orthorhombic Be2C3 [Pnnm] / vdW-DF3-opt1 / mean atomic volume: 8 Å3/atom
orthorhombic Sc4Sb2AsTe [Cmmm] / PBEsol / mean atomic volume: 23 Å3/atom
cubic Cd5Y [F-43m] / BLYP / mean atomic volume: 26 Å3/atom
MoP2 [Cmc21], +1% biaxial strain in the (100) plane / r2SCAN / mean atomic volume: 15 Å3/atom
half-Heusler IrTaGe / SCAN+rVV10 / mean atomic volume: 17 Å3/atom
rhombohedral W3P2N [R32] / LDA / mean atomic volume: 13 Å3/atom
cubic Au5La [F-43m] / r²SCAN+rVV10 / mean atomic volume: 20 Å3/atom
hcp Pd [P6_3/mmc] / N12 / mean atomic volume: 15 Å3/atom [experimental value: Pd (Fm-3m): volume 14.75 Å³/atom (diffraction)]
rhombohedral Mg3S2Se [R3m] / PBEsol / mean atomic volume: 24 Å3/atom
tetragonal GaB2N2P [I-4m2] / PET-OMat-S (machine-learned potential) / mean atomic volume: 10 Å3/atom
trigonal Al2GaSc3N6 [P3m1] / HSE06 / mean atomic volume: 12 Å3/atom
rhombohedral Al5Ga3P8 [R3m] / PBEsol / mean atomic volume: 20 Å3/atom
tetragonal AlRh2Ta [P4/mmm] / vdW-DF3-opt1 / mean atomic volume: 14 Å3/atom
orthorhombic ZnBe2HgS2Se2 [Cmm2] / HSE06 / mean atomic volume: 20 Å3/atom
monoclinic ThLi2Br2I4 [C2/m] / r²SCAN+D3(BJ)-ATM+SOC / mean atomic volume: 40 Å3/atom
cubic Mg3HgTe4 [P-43m] / r2SCAN / mean atomic volume: 34 Å3/atom
CuAlTe2 [I-42d], +1.5% biaxial strain in the (100) plane / PBEsol / mean atomic volume: 27 Å3/atom
AlB4N5 [Imm2], at 3 GPa / PBEsol / mean atomic volume: 7 Å3/atom
monoclinic SnPb5Te6 [C2/m], +2.25% biaxial strain in the (100) plane / r2SCAN / mean atomic volume: 35 Å3/atom
Zr5VAu2 [P-4m2] / PET-OMat-S (machine-learned potential) (remark: not the ground state) / mean atomic volume: 20 Å3/atom
rhombohedral Co4P4SeS3 [R3] / LDA+U / mean atomic volume: 13 Å3/atom
rhombohedral ZnCd4STe4 [R3m], -0.5% biaxial strain in the (11-20) plane / HSE06 / mean atomic volume: 32 Å3/atom
rhombohedral MgLi4N2 [R-3m] / PET-OMat-S (machine-learned potential) / mean atomic volume: 11 Å3/atom
tetragonal AlBAs2 [P-4m2], +0.5% biaxial strain in the (001) plane / PBEsol / mean atomic volume: 18 Å3/atom